First-principles data

crystal; space group; case; method; computed band-gap energy [eV]; lab value
NaYF4; -; (11-20) film, about 8 Å thick ({110} on the underlying cubic axes), with Tl for the outermost Y; PBEsol; 3.60; -
RbO; Immm, No. 71; -; TPSS; 2.32; -
Au3Ag4In5; Cm; -; PW91; 0.00; -
ordered In0.75Al0.25P; P3m1, No. 156; -; RPBE; 1.39; In0.75Al0.25P (alloy, P63mc): band gap = 2.05 eV (nanostructure, 300 K, cathodoluminescence)
InS; -; sheet; LDA (VWN); 1.77; -
AlInO3; R3c, No. 161; -; B3LYP; 4.47; -
In2AlGaP4; Cm; (010) surface, 8.1 Å film; r2SCAN; 1.67; bulk Al0.25Ga0.25In0.5P (alloy, F-43m): band gap = 2.25 eV (disordered alloy, at direct-indirect crossover composition)
In2NAs(11-20) slab; P3m1, No. 156; 3.9 Å thick; PBEsol; 1.39; -
BiSb7Te12; R3m, No. 160; 2D form, thickness of 2 layers; PBE+D3(BJ); 0.41; -
scandium aluminate; C2/m, No. 12; -; r²SCAN0; 7.37; -
rock-salt ZnO; Fm-3m; (001) surface, 4.3 Å film; PBE+D3(BJ); 0.80; ZnO (phase not stated): band gap = 3.4 eV (intrinsic, undoped)
PbGe2C(11-20) slab; P-6m2, No. 187; 3.9 Å thick; PBE; 0.00; -
Zn3GaBN4; Cc, No. 9; -; HSE06@PBE; 1.86; -
β-zirconium monosilicide; Cmcm, No. 63; -; PW91; 0.00; ZrSi (B27, Pnma): band gap = 0 eV (metallic, no gap)
ordered Sc0.5Ga0.5N; P3m1, No. 156; -; HSE06; 3.39; -
NaBiO2; C2/c, No. 15; -; PBE; 1.18; -
BeGeAs2(11-20) slab; R3m, No. 160; 7.7 Å thick; RPBE; 0.33; -
α-cristobalite silica(001) slab; -; 15.5 Å thick; PBEsol; 3.91; bulk SiO2 (phase not stated): band gap = 9.0 eV (indirect)
SnPtS2Se2; P2/m; -; HSE06@PBE; 1.29; -
monteponite (cadmium oxide); -; (001) surface plane, 9.6 Å thick; PBE; 0.00; bulk CdO (rock-salt, Fm-3m): band gap = 0.8 eV (298 K, indirect)
HfSeS; Cm; sheet, 1 layer; r²SCAN+D3(BJ); 1.27; -
sodium telluride; -; (110)-oriented slab, thickness of about 8 Å, with substitution of the outermost Na by Ag; HSE06@PBE; 0.95; -
Ge3SSeTe(11-20) slab; P3m1, No. 156; 4.0 Å thick; PBEsol; 1.03; -
antifluorite Li2Se; Fm-3m; -; PBEsol+D3(BJ); 2.99; -